Simulation summary

When the (100) surface of HfNb4N5 (space group I4/m) (14.1 Å film) is calculated with r²SCAN+SOC, the workfunction is 3.13 eV.
When Y(Sr) in CaP2SrZn (space group Cmc21, #36) (1 in 6) is calculated with DFT-r2SCAN, the a is 4.144 Å, the b lattice parameter is 15.98 Å, the c is 6.947 Å, the ⟨dNN⟩ (dopant site, 5-fold coordination) is 2.925 Å and the relative change in volume per atom is -1.696 %.
We ran DFT-HSE06 on the (110) surface of V2NiCu (space group P4/mmm) (8.8 Å film) and found that its workfunction is 4.15 eV.
We ran SG4 on an AgAl5Co4(110) slab (space group P4/mmm, #123) (6.0 Å film) and found that its workfunction is 4.72 eV.
When the (001) surface of MnPd10 (space group C2/m) (5.9 Å film) is calculated with GAM (remark: doubtful: it includes the strain energy of another functional's geometry), the E_surf is 1.37 J/m².
When the (11-20) surface of BaThSb2 (space group R-3m) (6.9 Å film) is calculated with MACE-MPA-0 (machine-learned potential), the E_surf is 0.77 J/m².
We ran DFT-PBEsol on NbN (space group I41md) and found that its atomic volume is 10.7 Å^3/atom. In the lab, NbN (Fm-3m) shows a volume of 10.57 Å³/atom (diffraction).
We ran DFT-PBEsol on a neutral Sb vacancy in Ba3FeSb2O6 (space group P-3m1) (36-atom cell) (remark: not the ground state) and found that its electronic DOS in a window of about ±0.4 eV centered on the Fermi energy is 0.341 states/eV per atom, its spin polarisation near the Fermi level is -37.73 %, its total spin magnetic moment of the cell is 11.73 Bohr magnetons and its maximum local spin moment is 3.299 Bohr magnetons.